Relaxed structures from a DFT study of P on Ge's site in Ge (Fd-3m)

They can include metastable forms and reference structures, such as a clean host or a free molecule. Learned potentials proposed many of the starting structures, and made any amorphous part.

A periodic cell (Ge53P, charge -1), relaxed in r2SCAN:
54
Lattice="8.5147 -8.5147 0 8.5147 0 8.5147 0 -8.5147 8.5147" pbc="T T T"
Ge 7.8 -6.296 2.057
Ge 4.972 -3.537 2.139
Ge 2.206 -0.72 2.051
Ge 9.268 -10.636 3.526
Ge 6.399 -7.756 3.527
Ge 3.553 -4.962 3.565
Ge 7.815 -9.215 4.911
Ge 10.631 -6.396 4.939
Ge 4.954 -6.389 4.983
Ge 2.125 -3.562 4.984
Ge 7.805 -3.524 4.982
Ge 4.984 -0.705 4.982
Ge 9.193 -13.509 6.431
Ge 6.394 -10.629 6.351
Ge 12.066 -10.646 6.395
Ge 3.514 -7.828 6.429
Ge 9.216 -7.815 6.378
Ge 6.383 -4.962 6.395
Ge 7.778 -12.047 7.783
Ge 4.972 -9.245 7.783
Ge 10.642 -9.222 7.796
Ge 7.806 -6.389 7.793
Ge 13.481 -6.37 7.781
Ge 4.957 -3.556 7.818
Ge 10.666 -3.562 7.773
Ge 7.875 -0.652 7.804
Ge 2.033 -6.474 7.889
Ge 6.341 -13.444 9.225
Ge 3.579 -10.691 9.218
Ge 9.214 -10.648 9.219
Ge 14.927 -10.622 9.22
Ge 6.376 -7.811 9.216
Ge 12.069 -7.798 9.213
Ge 9.236 -4.968 9.21
Ge 12.026 -13.512 9.255
P 9.163 -16.381 9.352
Ge 7.803 -9.221 10.632
Ge 13.498 -9.205 10.632
Ge 4.969 -6.394 10.647
Ge 10.657 -6.376 10.633
Ge 7.828 -3.54 10.627
Ge 10.631 -12.055 10.651
Ge 14.909 -13.476 12.047
Ge 12.07 -10.634 12.049
Ge 12.067 -16.342 12.067
Ge 9.2 -13.47 12.074
Ge 6.389 -10.635 12.074
Ge 9.229 -7.802 12.055
Ge 13.485 -12.061 13.454
Ge 10.652 -9.223 13.459
Ge 7.806 -6.379 13.458
Ge 14.917 -16.305 14.912
Ge 12.06 -13.497 14.863
Ge 9.246 -10.637 14.91
